HISS run on Sc4As3S (space group #65) finished: computed band gap = 0.00 eV
DFT-HSE06 run on Cd2Sn2AsSb3 (space group #5), (100) biaxial strain, ε∥ = -2.25%, ε⊥ = 0 finished: computed band gap = 0.37 eV
GW (G₀W₀@r²SCAN) run on In7Te10 (space group #155), under an applied pressure of 1.5 GPa finished: computed band gap = 1.89 eV
DFT-HSE06 run on CuPdSn2S6 (space group Cm) finished: computed band gap = 1.12 eV
DFT-HSE06 run on Ge3SeTe2 (space group #59) finished: computed band gap = 0.63 eV
HSE06+D3 run on beta-PbO (space group #57), under uniaxial strain of -1.6% in the [001] direction finished: computed band gap = 3.08 eV [experimental value: unstrained PbO (orthorhombic beta, Pbcm): band gap = 2.5 eV]
DFT-HSE06 run on SrAg2SeTe (space group P3m1), +3% biaxial strain in the (10-10) plane finished: computed band gap = 1.01 eV
DFT (LDA) run on CoCu3 (space group Cmcm), spins parallel finished: computed band gap = 0.00 eV
LAK run on MgCd3Zn2S6 (space group #156) finished: computed band gap = 2.27 eV
DFT-HSE06 run on In3Ga4SbAs6 (space group Cm) finished: computed band gap = 0.31 eV
DFT-HSE06 run on FeCo6Ga3 (space group #11) finished: computed band gap = 0.00 eV
DFT (LDA) run on Mg3Ni3P4 (space group P-43m) finished: computed band gap = 0.00 eV